[LC-ωPBE] CdO [P63mc], neutral O vacancy (site 1 of 2), 32-atom cell: computed largest Eg near the Fermi energy = 5.259 eV, computed ε(lowest unoccupied) − ε(highest occupied) = 5.259 eV [experiment: undoped CdO (Fm-3m): optical gap 2.3 eV]
[DD-r2SCANH] wolframite-type MgMoO4: computed largest Eg near the Fermi energy = 4.933 eV, computed ε(lowest unoccupied) − ε(highest occupied) = 4.933 eV [experiment: MgMoO4 (C2/m): optical gap 4.97 eV (the energy at which the edge's Urbach tails converge, from 100 to 500 K, by optical absorption, on a single crystal)]
[DFT-HSE06] SrCu2B2O6 [I4/mcm, no. 140], barium substitutional on strontium, site fraction 1/4 (remark: not the ground state): computed largest Eg near the Fermi energy = 3.339 eV, computed ε(lowest unoccupied) − ε(highest occupied) = 3.339 eV, net spin magnetisation per cell = 8 μ_B, maximum site-projected spin moment = 0.733 μ_B
[DFT-HSE06] MgZnSiO4 [Pmc21, no. 26], neutral vacant silicon site, 28-atom host supercell (remark: doubtful): computed largest Eg near the Fermi energy = 2.574 eV, computed ε(lowest unoccupied) − ε(highest occupied) = 1.026 eV, net spin magnetisation per cell = 2 μ_B, maximum site-projected spin moment = 0.699 μ_B
[rVV10] TiS3 [P21/m, no. 11], aluminum substitutional on titanium, site fraction 1/8 (remark: doubtful): computed largest Eg near the Fermi energy = 0.307 eV [experiment: undoped TiS3 (P21/m): band gap 1.0 eV]
[HISS+SOC] NbOBr2, antimony substitutional on niobium in a sheet, site fraction 1/8: computed largest Eg near the Fermi energy = 1.549 eV, computed ε(lowest unoccupied) − ε(highest occupied) = 1.549 eV
[HSE06+D3(BJ)] SiS2 [P21/c, no. 14], indium substitutional on silicon, doped with 12.5% indium: computed largest Eg near the Fermi energy = 2.616 eV, computed ε(lowest unoccupied) − ε(highest occupied) = 0.608 eV, net spin magnetisation per cell = 1 μ_B, maximum site-projected spin moment = 0.319 μ_B
[optPBE-vdW] Cu2HfTe3 [P-1]: computed largest Eg near the Fermi energy = 0.214 eV, computed ε(lowest unoccupied) − ε(highest occupied) = 0.214 eV
[AM05] LaAlGeO5 [C2/c, no. 15], neutral vacant oxygen site (next to 2 Al), 32-atom host supercell: computed largest Eg near the Fermi energy = 2.130 eV, computed ε(lowest unoccupied) − ε(highest occupied) = 1.379 eV
[DSH] In2Ga3N5 [Imm2, no. 44], neutral gallium on the indium site, 30-atom host supercell: computed largest Eg near the Fermi energy = 2.020 eV, computed ε(lowest unoccupied) − ε(highest occupied) = 2.020 eV [experiment: In2Ga3N5 (alloy, P63mc): band gap 2.05 eV (film, optical transmission)]
[DFT-HSE06] InNbO4 [P2/c], Te substituting for In, 1 in 4: computed largest Eg near the Fermi energy = 2.587 eV, computed ε(lowest unoccupied) − ε(highest occupied) = 0.000 eV, net spin magnetisation per cell = 1 μ_B, maximum site-projected spin moment = 0.186 μ_B
[DD-r2SCANH] Ge2STe [Pmc21, no. 26]: computed largest Eg near the Fermi energy = 1.083 eV, computed ε(lowest unoccupied) − ε(highest occupied) = 1.083 eV
[DFT-r2SCAN] Zn2GeTe4 [I-42m], neutral Te-on-Zn antisite, 35-atom cell: computed largest Eg near the Fermi energy = 0.469 eV, computed ε(lowest unoccupied) − ε(highest occupied) = 0.000 eV
[HSEsol] Li2VGeO5 [P4/nmm], Sn substituting for Ge, 1 in 4 (remark: doubtful): computed largest Eg near the Fermi energy = 3.165 eV
[DFT-HSE06] LuPO4 [I41/a, no. 88], barium substitutional on lutetium, site fraction 1/4: computed largest Eg near the Fermi energy = 4.747 eV, computed ε(lowest unoccupied) − ε(highest occupied) = 1.844 eV, net spin magnetisation per cell = 1 μ_B, maximum site-projected spin moment = 0.376 μ_B [experiment: undoped LuPO4 (I41/amd): band gap 8.27 eV (approximate value)]
[DFT-r2SCAN] Cd3Zn4Te7 [P1], As substituting for Te (site 3 of 7), 1 in 14: computed largest Eg near the Fermi energy = 1.319 eV, computed ε(lowest unoccupied) − ε(highest occupied) = 0.000 eV
[r2SCAN+D4] Al2Se2Te [I41md, no. 109], arsenic substitutional on selenium, site fraction 1/16: computed largest Eg near the Fermi energy = 2.020 eV, computed ε(lowest unoccupied) − ε(highest occupied) = 0.604 eV
[DFT-HSE06] AgInSe2 [R-3m, no. 166], aluminum substitutional on indium, site fraction 1/7: computed largest Eg near the Fermi energy = 0.361 eV, computed ε(lowest unoccupied) − ε(highest occupied) = 0.361 eV [experiment: undoped AgInSe2 (I-42d): band gap 1.2 eV (powder, optical band gap)]
[rVV10] NbMo2ReTe8 [Pmm2, no. 25], selenium substitutional on tellurium (site 4 of 4), site fraction 1/32: computed largest Eg near the Fermi energy = 0.527 eV, computed ε(lowest unoccupied) − ε(highest occupied) = 0.527 eV
[DFT-HSE06] GeBi2Te4 [R-3m], Hg substituting for Bi, 1 in 8: computed largest Eg near the Fermi energy = 1.076 eV, computed ε(lowest unoccupied) − ε(highest occupied) = 0.000 eV [experiment: undoped GeBi2Te4 (R-3m): band gap 0.2 eV]
[DFT-r2SCAN] PdPt3S4 [P42/m, no. 84], chlorine substitutional on sulfur, site fraction 1/16: computed largest Eg near the Fermi energy = 0.361 eV, computed ε(lowest unoccupied) − ε(highest occupied) = 0.000 eV
[GW (G0W0@HSE06)] Sr3NBi [P63/mmc, no. 194], phosphorus substitutional on nitrogen, site fraction 1/6: computed largest Eg near the Fermi energy = 0.377 eV, computed ε(lowest unoccupied) − ε(highest occupied) = 0.377 eV [experiment: undoped Sr3NBi (Pm-3m): band gap 0.89 eV (powder, diffuse reflectance)]
[DFT-HSE06] Ga3Al5N4P4 [Pm, no. 6], neutral vacant phosphorus site (site 1 of 4), 32-atom host supercell (remark: doubtful: a hybrid seldom loses a moment, so this one has probably kept a false state from its start): computed largest Eg near the Fermi energy = 0.405 eV, computed ε(lowest unoccupied) − ε(highest occupied) = 0.000 eV, net spin magnetisation per cell = 0.000 μ_B, maximum site-projected spin moment = 0.000 μ_B
[DFT-HSE06] ScGaAlN3 [Cmc21], Mg substituting for Sc, 1 in 4: computed largest Eg near the Fermi energy = 3.044 eV, computed ε(lowest unoccupied) − ε(highest occupied) = 0.863 eV, net spin magnetisation per cell = 1 μ_B, maximum site-projected spin moment = 0.603 μ_B
[DFT-HSE06] Cd3HgZn4S8 [Pm]: computed largest Eg near the Fermi energy = 2.047 eV, computed ε(lowest unoccupied) − ε(highest occupied) = 2.047 eV
[DFT-HSE06] BaPbOsO6 [P312, no. 149]: computed largest Eg near the Fermi energy = 0.953 eV, computed ε(lowest unoccupied) − ε(highest occupied) = 0.953 eV
[DFT-HSE06] MgZn3W4O16 [P2, no. 3]: computed largest Eg near the Fermi energy = 4.590 eV, computed ε(lowest unoccupied) − ε(highest occupied) = 4.590 eV
[DFT-HSE06] Sc6ReO12 [R-3], neutral Sc vacancy, 38-atom cell: computed largest Eg near the Fermi energy = 1.905 eV, computed ε(lowest unoccupied) − ε(highest occupied) = 1.905 eV, net spin magnetisation per cell = 1 μ_B
[N12] Ga5AlAs5Sb [Cm], neutral Li interstitial, 36-atom cell: computed largest Eg near the Fermi energy = 0.418 eV, computed ε(lowest unoccupied) − ε(highest occupied) = 0.000 eV
[DFT-HSE06] Pb3Sn2S3Se2 [Cm, no. 8] (remark: doubtful: the cell's symmetry or starting geometry may have kept it from a lower structure): computed largest Eg near the Fermi energy = 0.348 eV, computed ε(lowest unoccupied) − ε(highest occupied) = 0.348 eV
[DFT-HSE06] GaAl3As4 [Pmm2], Cd substituting for Al (site 1 of 2), 1 in 12: computed largest Eg near the Fermi energy = 1.915 eV, computed ε(lowest unoccupied) − ε(highest occupied) = 0.000 eV [experiment: undoped Ga0.25Al0.75As (alloy, F-43m): band gap 2.0 eV (300 K, indirect, Schottky barrier photoresponse)]
[DFT-r2SCAN] YZnPS, arsenic substitutional on sulfur in a sheet, site fraction 1/8: computed largest Eg near the Fermi energy = 0.763 eV, computed ε(lowest unoccupied) − ε(highest occupied) = 0.235 eV